Calculations on RhSb2 [P21/c] with r²SCAN yield a cell volume per atom of 22 Å³/atom. As measured, it has a volume of 21.58 Å³/atom (diffraction).

Calculations on a 2D slab of ZnSnO$_{3}$ [R3m, rhombohedral] (2 monolayers) with r2SCAN+D3(BJ) yield an average distance from each atom to its closest neighbor of 2.017 Å, a distance between the outermost atomic planes of 11.13 Å and a mean interlayer d-spacing of 6.813 Å.